DFT results

Compound, Space group, Method, Remark, Volume per atom [A^3/atom], observed
LiCdInTe3, P1, HSE06, -, 33.8, -
InGa₃Al₂P₆, C2, PBEsol, -, 21.0, -
Ir₄Ni, I4/m, r2SCAN, -, 13.6, -
Zr5TaRu8Al2, P2/m, HSE06, -, 16.0, -
Mo₄WAl, C2/m, r2SCAN, -, 15.5, -
ZrTi₃O₈, Pm, rigid-ion Morse (force field), -, 12.0, -
Au2Cu8Ge, C2/m, r²SCAN+SOC, -, 13.6, -
Rb₂Al₂Se₃S, Pm, PET-MAD-S 1.6 (machine-learned potential), -, 34.8, -
HfCoNiZn, F4̄3m, r²SCAN+rVV10, -, 13.2, -
BaCaRh₆Ge₄, P6/mmm, LDA, -, 17.0, -
PbSi3C2Ge2, Fmm2, PBEsol, -, 17.0, -
Pb₇S₂Se₂Te₃, P1̄, PBEsol, doubtful: it relaxed to a cell whose proportions differ from the given one's by over 8%, 29.7, -
RhTeS₂, R3̄m, SevenNet-l3i5 (machine-learned potential), -, 22.2, -
Ni₆In₂Sn₃Sb, Pmm2, PBEsol, -, 16.8, -
BaCu₈P₄, P1̄, r2SCAN, -, 15.2, BaCu8P4 (I4/m): volume = 15.49 Å³/atom (diffraction)
Nb₂CN, Cmc2₁, PBEsol, -, 11.0, -
Y4RuSe3, Cmmm, PET-MAD-S 1.6 (machine-learned potential), -, 24.6, -
Ag₂SnSe₃, Cmc2₁, r2SCAN, -, 27.9, -
PdPt₆, C2/m, SevenNet-0 (machine-learned potential), -, 15.7, -
CaMg₃Zn, P2₁/m, PET-MAD-S 1.6 (machine-learned potential), -, 24.3, -
Sr₃CoC₃P₃, P6₃/m, HSE06, -, 22.8, -
MgYAgAu, I4/mmm, r2SCAN, -, 20.6, -
Zn₂TeSe, Pmc2₁, WC, -, 24.9, -
GaSbO₄, C2/m, r2SCAN, -, 12.4, -
SrBi₂O₆, P3̄1m, PET-MAD-S 1.6+D3(BJ) (machine-learned potential), -, 15.8, volume = 15.77 Å³/atom (diffraction)
Ag₇Au₂Cu₆, R3, PBEsol, -, 16.0, -
Sb₂STe₂, P2/m, vdW-DF3-opt2, -, 30.1, -
Zr₂ZnO, Cmcm, MACE-MPA-0 (machine-learned potential), -, 15.9, -
anatase-type TaNO, -, r2SCAN, -, 13.1, TaNO (P21/c): volume = 10.76 Å³/atom (diffraction)
Zr₂Ir₂AlGa₃, Cm, SevenNet-l3i5 (machine-learned potential), -, 17.0, -
ScMnGe, P4/nmm, r2SCAN, doubtful, 17.9, -
VMoSi₂Ge₂, Aem2, r2SCAN, -, 13.9, -